Simulation summary

With DFT-PBEsol, we obtain for the neutral Al vacancy in AlN (aluminum nitride) (36-atom simulation cell, N-rich chemical potentials) an E_f of 6.57 eV. Calculations on the (110) surface of MnRh (Pm-3m) (16.9 Å film) with DFT-PBEsol yield a surface formation energy of 2.28 J/m². Calculations on trigonal Si3C (#156) with DFT-PBE yield a DOS near EF (about ±0.4 eV) of 0.197 states/eV per atom. With DFT-PBEsol, we obtain for the neutral Cd vacancy in orthorhombic CdO (cadmium oxide) (#44) (biaxial ε∥ = -1% on (110), 32 atoms/cell) (remark: doubtful: the moment doesn't fit the electron count, so bands are partly filled on this k-mesh) a net spin magnetization integrated over the cell of 1.733 μB and a maximum atom-resolved spin moment of 0.209 μB. With PBE0@PBE, we obtain for trigonal Mg2ZnO3 (#164) a calculated maximum gap around the Fermi energy of 5.718 eV and a calculated energy separation between the highest filled and lowest empty states of 5.718 eV. With WC, we obtain for the (110) facet of cubic LiMgAs (#216) (11.0 Å slab) (remark: doubtful: it includes the strain energy of another functional's geometry) a surface formation energy of 0.74 J/m². Calculations on the (11-20) facet of rhombohedral ordered GaP0.8As0.2 (#160) (7.8 Å slab) with DFT-r2SCAN yield a CBM depth below vacuum of 4.11 eV. With DFT-PBE, we obtain for the (010) facet of orthorhombic ordered Sn0.5Si0.5O2 (#65) (6.5 Å slab) a CBM depth below vacuum of 5.93 eV. With PET-OMat-S (machine-learned potential), we obtain for cubic Zr3N4 (zirconium(IV) nitride) (#227) a formation energy per atom of -1.60 eV/atom. Calculations on the (10-10) facet of hexagonal MoB2 (molybdenum diboride) (#194) (7.6 Å slab) with DFT-PBEsol yield a calculated energy gap of 0.00 eV. Measurements on bulk MoB2 (phase not stated) find a band gap of 0 eV (a metal, no gap). With DFT-PBEsol, we obtain for monoclinic CuInF4 (#12) a smallest interatomic separation of 1.931 Å. Calculations on a nanosheet of orthorhombic HfTe5 (hafnium pentatelluride) (#63) (layer count 2) with DFT-HSE06 (remark: doubtful: the step to a band edge, which was taken from another method's bands, may not hold here) yield a calculated minimum direct energy gap of 0.204 eV. In experiments on bulk HfTe5 (Cmcm), the band gap is 0.03 eV (single crystal, 185 K, ARPES). With MACE-MPA-0 (machine-learned potential), we obtain for the (11-20) facet of trigonal MnFeTe2 (#164) (8.3 Å slab) a surface formation energy of 0.39 J/m². Calculations on the (111) facet of Ag (silver) (21.1 Å slab) with PET-OMAD-S (machine-learned potential) yield a surface formation energy of 0.99 J/m². Experiment gives Ag (Fm-3m) a mean surface energy of 1.1 J/m² (solid-vapour, at the melting point). With GFN1-xTB (tight binding), we obtain for P replacing Se (next to 3 W) in hexagonal ordered W0.5Mo0.5Se2 (#187) (on 1 of 16 sublattice sites) a calculated maximum gap around the Fermi energy of 0.482 eV and a calculated energy separation between the highest filled and lowest empty states of 0.000 eV. As measured, W0.5Mo0.5Se2 (monolayer, P63/mmc) has an optical gap of 1.65 eV (monolayer, 12 K, photoluminescence). With DFT (LDA), we obtain for tetragonal Na3In (#139) a DOS near EF (about ±0.4 eV) of 0.484 states/eV per atom. With DFT-r2SCAN, we obtain for the (111) surface of YB6 (Pm-3m) (9.5 Å film) (remark: doubtful: it includes the strain energy of another functional's geometry) a surface formation energy of 1.37 J/m². Calculations on cubic Ba2ZnMoO6 (#225) with DFT-PBE yield a formation energy per atom of -2.33 eV/atom. With rSCAN, we obtain for a neutral B interstitial in 4H-Cu (P63/mmc) (36-atom cell, from the pure elements) (remark: doubtful: it includes the strain energy of another functional's geometry) an E_f of 1.96 eV. Calculations on a nanosheet of trigonal ordered Hf0.25Zr0.75Se2 (#164) (1-layer slab) with PBE+D3(BJ) yield a formation energy per atom of -1.23 eV/atom. Calculations on triclinic MgCdZn4O6 (#1) with DFT-PBE yield a unit-cell parameter a of 3.338 Å, a b-axis lattice constant of 5.361 Å and a unit cell dimension c of 8.908 Å. With DFT-PBE, we obtain for the (010) facet of orthorhombic W5Mo (#65) (4.5 Å slab) a mean distance to the closest neighbouring atom of 2.615 Å, a z_max − z_min of the slab's atomic positions of 2.156 Å and a smallest interatomic separation of 2.548 Å. With DFT-r2SCAN, we obtain for C substituting for B (site 3 of 3) in hP12-WB2 (P63/mmc) (1 in 32) a unit-cell parameter a of 3.003 Å, a unit cell dimension c of 14.03 Å, an avg. dopant–NN distance (3 neighbors) of 1.704 Å and a ΔV_atom/V_atom of -0.247 %. With PET-MAD-S 1.6 (machine-learned potential), we obtain for Ag2PdSn (Pmn21) a formation energy per atom of -0.15 eV/atom.